Computed values

| formula | symmetry | system | method | average volume per atom [Å³ per atom] | lab value |
|---|---|---|---|---|---|
| ferroelectric CsH2PO4 | - | biaxial ε∥ = -2.4%, (001) plane | PBEsol | 14.1 | unstrained CsH2PO4 (P21): volume 14.64 Å³/atom (diffraction) |
| ReMoO6 | P6/mmm | +2% biaxial strain in the (10-10) plane | PET-MAD-S 1.6 (machine-learned potential) | 15.1 | - |
| orthorhombic TiCdH3F3 | #47 | uniaxial [010] strain of +2.4% | PBEsol | 15.3 | - |
| monoclinic PtW2Si3 | #8 | - | PBEsol | 14.1 | - |
| rhombohedral ordered Sc0.5In0.5N | #166 | biaxial ε∥ = -1%, (0001) plane | MACE-MPA-0 (machine-learned potential) | 12.0 | - |
| trigonal AlMoTiC | #164 | at 2 GPa | r²SCAN | 13.3 | - |
| orthorhombic ordered LaAl1.5In0.5 | #25 | biaxial ε∥ = -2%, (001) plane | PET-OMAD-S (machine-learned potential) | 23.6 | - |
| trigonal Al3P2As | #156 | uniaxial [0001] strain of -1.5% | PBEsol | 21.1 | - |
| orthorhombic TiHf2O6 | #71 | - | PET-OMAD-S (machine-learned potential) | 10.1 | - |
| rhombohedral ordered ZnSe0.5Te0.5 | #166 | - | r²SCAN | 21.1 | - |
| trigonal PdRb2C2 | #164 | biaxial ε∥ = -1.5%, (0001) plane | PBE | 26.5 | unstrained PdRb2C2 (P-3m1): volume 26.30 Å³/atom (diffraction) |
| α-SnO | P4/nmm | started as Cmce | PBE+D3(BJ) | 17.5 | volume 17.48 Å³/atom (diffraction) |
| CoLi6Cl8 Suzuki phase | - | - | PBEsol | 17.4 | volume 17.99 Å³/atom (diffraction) |
| hexagonal InLi2Si | #194 | at 2 GPa | PBEsol | 18.6 | - |
| rocksalt BiY | #225 | - | r²SCAN | 31.6 | - |
| monoclinic Pt3IrSi4 | #6 | uniaxial [001] strain of -1% | PBE | 15.0 | - |